DFT results

With DFT-LDA, we obtain for ordered K₀.₅Na₀.₅H (space group P4/mmm, No. 123) (strained +3% in shear between [110] and [001]) a nearest-neighbor distance averaged over all atoms of 2.575 angstrom, a smallest first-neighbour distance of sodium of 2.575 angstrom and a distance from sodium to the furthest atom in its first coordination sphere of 2.579 angstrom. Calculations on Ba₂F₂ClI (space group P4mm, No. 99) with DFT (PBEsol) (remark: without LO-TO splitting) yield a highest Γ-point phonon frequency of 274 cm^-1. With MACE-MPA-0 (machine-learned potential), we obtain for LaMnGa₂ (space group P4/mmm, No. 123) (+2.4% biaxial strain parallel to (001)) a cell volume per atom of 21 Å³ per atom. With DFT (PBEsol), we obtain for TiNbC₂ (space group R3̄m, No. 166) a density ρ of 6.538 g/cc, a nearest-neighbor distance averaged over all atoms of 2.179 angstrom, a unit cell dimension a of 3.096 angstrom, a lattice constant c of 15.13 angstrom and a mean distance d_avg of the 6 nearest atoms from the Nb site of 2.204 angstrom. Calculations on a sheet of SnPt₂Te₆ with DFT-LDA yield an IP of 4.9 eV. With DFT (PBEsol), we obtain for Ti₃W₂Al₁₁ (space group P4mm, No. 99) (uniaxial strain ε = -2.4% along [110]) a unit cell dimension a of 3.797 angstrom, a lattice constant c of 16.59 angstrom, a density ρ of 5.612 g/cc, a nearest-neighbor distance averaged over all atoms of 2.652 angstrom, a smallest first-neighbour distance of aluminum of 2.651 angstrom and a distance from aluminum to the furthest atom in its first coordination sphere of 2.874 angstrom. Calculations on Ba₂AgAuAs₂ (space group P6̄m2, No. 187) with DFT (PBE) (remark: doubtful) yield an electronic density of states near the Fermi level (within about 0.2 eV) of 0.043 states/eV per atom. With DFT (PBEsol), we obtain for SrTiO₃ (space group P6₃/mmc, No. 194) (+2.4% biaxial strain parallel to (0001)) a conduction-band effective mass of 0.63 m_e. Experiment gives SrTiO3 (Pm-3m) an electron mass of 1.3 m_e (density-of-states, degenerate n-type, Schottky barrier tunnelling). With HSE06@PBE, we obtain for ordered Hf₀.₂₅Zr₀.₇₅O₂ (space group Amm2, No. 38) ((001)-plane biaxial strain: -3%, cell clamped out of plane) a calculated direct band gap of 6.466 eV. Calculations on wurtzite MgO (space group P63mc) (on the lattice of ZnO) with PET-MAD-S 1.6 (machine-learned potential) yield a K_0 of 124 GPa. In the lab, unstrained MgO (periclase, Fm-3m) shows a bulk modulus of 162.2 GPa (adiabatic, ultrasonic). With DFT-LDA, we obtain for NiPS₃ (space group C2/m, No. 12) (+1% biaxial strain parallel to (001)) a cell volume per atom of 17 Å³ per atom. With PBE+D3(BJ), we obtain for InGa₃Se₂S₂ (space group P3m1, No. 156) (at 6 GPa) (remark: doubtful) a static dielectric constant ε_0 of 11. With DFT-LDA, we obtain for V₂Co₃Cu₃ (space group C2/m, No. 12) (-4.5% strain along [001], no Poisson relaxation) an electronic density of states near the Fermi level (within about 0.2 eV) of 0.605 states/eV per atom. With PBE+SOC, we obtain for a sheet of PtSeTe (strained -0.5% along both in-plane axes) (remark: doubtful) a vacuum work function of 4.9 eV. With SevenNet-0 (machine-learned potential), we obtain for HfNb2CN2 (space group P3m1) (remark: without LO-TO splitting) a highest Γ-point phonon frequency of 542 cm^-1. Calculations on tetragonal BaTiO₃ with DFT (PBEsol) yield a calculated direct band gap of 2.222 eV. In experiments on BaTiO3 (P4mm), the smallest direct gap is 3.05 eV (tetragonal, single crystal, 298 K, from k^2 extrapolation, optical absorption edge). Calculations on TaNb3N4 (space group R-3m) (at 5 GPa) with r2SCAN meta-GGA yield a relative volume variation of -1.471 %. Calculations on LaCuOS (space group P4/nmm, No. 129) (+0.5% biaxial strain parallel to (110)) with DFT (PBE) (remark: without LO-TO splitting) yield a highest Γ-point phonon frequency of 449 cm^-1. Calculations on PrTiO₃ (space group R3̄c, No. 167) ((0001)-plane biaxial strain: +2%, cell clamped out of plane) with DFT (PBE) yield an electronic density of states near the Fermi level (within about 0.2 eV) of 1.248 states/eV per atom, a spin polarization P close to the Fermi level of 72.71 %, a maximum site-projected spin moment of 2.187 μ_B, a strain-induced change in total energy of 11.87 meV per atom and an avg. in-plane stress (+ = tension) of 7.783 GPa. Experimentally, unstrained PrTiO3 (phase not stated) has an ordered moment of 1.35 μB (for Pr, 7 K, neutron diffraction). With PBE+D3, we obtain for SnZnO₂ (space group P3m1, No. 156) (remark: doubtful: the gap is so narrow that the bands may be crossed or inverted) a calculated E_g of 0.1 eV. Calculations on ZrNb₄C₂N₃ (space group R3m, No. 160) with DFT (PBEsol) yield a ΔH_f of -1.1 eV atom⁻¹. With PBE+D3, we obtain for LiOH (space group P4/nmm, No. 129) (uniaxial strain ε = +1.5% along [100]) a cell volume per atom of 8 Å³ per atom. As measured, unstrained LiOH (P4/nmm) has a volume of 9.08 Å³/atom (diffraction). With GFN1-xTB (tight binding), we obtain for TiPt2Se6 (space group P-3m1) (+2.4% biaxial strain in the (0001) plane) a cell volume per atom of 19 Å³ per atom. With PBEsol+U, we obtain for a sheet of MgH₂O₂ a minimum optical phonon frequency ω_min at the Γ point (imaginary modes negative) of 273.3 cm^-1. Calculations on PbTiO₃ (space group Pm3̄m, No. 221) (in the PbZrO₃ lattice) with DFT (PBE) yield a calculated direct band gap of 1.624 eV. With DFT (PBEsol), we obtain for Cd4MnSe5 (space group R3m) (at 2 GPa) a magnetization M of 0.5 μB/atom. Calculations on BeAl (space group P-6m2) (at 8 GPa) with DFT (PBE) yield an electronic density of states near the Fermi level (within about 0.2 eV) of 0.387 states/eV per atom and a mean magnitude of the group velocity on the Fermi surface of 11.49 10⁵ m/s. Calculations on MgZnW₂O₈ (space group P2, No. 3) (uniaxial strain ε = -0.5% along [001]) with DFT (PBEsol) yield a conduction-band effective mass of 1.67 m_e. Calculations on SrO (space group P6₃/mmc, No. 194) (initially P63/mmc) with GW (G0W0 from PBE) yield a calculated E_g of 4.2 eV. Measurements on SrO (Fm-3m) find a band gap of 5.7 eV. Calculations on CsAg₂In₂As₃ (space group P4̄m2, No. 115) (+0.75% biaxial strain parallel to (001)) with SevenNet-0 (machine-learned potential) (remark: without LO-TO splitting) yield a highest Γ-point phonon frequency of 164 cm^-1. Calculations on ordered Sn₀.₂₅Ge₀.₁₂₅Si₀.₆₂₅ (space group Pm, No. 6) with r2SCAN meta-GGA (remark: doubtful: the gap is so narrow that the bands may be crossed or inverted) yield a calculated direct band gap of 0.223 eV. With PET-OMat-S (machine-learned potential), we obtain for Ti₃CuAl₂ (space group P2/m, No. 10) a cell volume per atom of 16 Å³ per atom.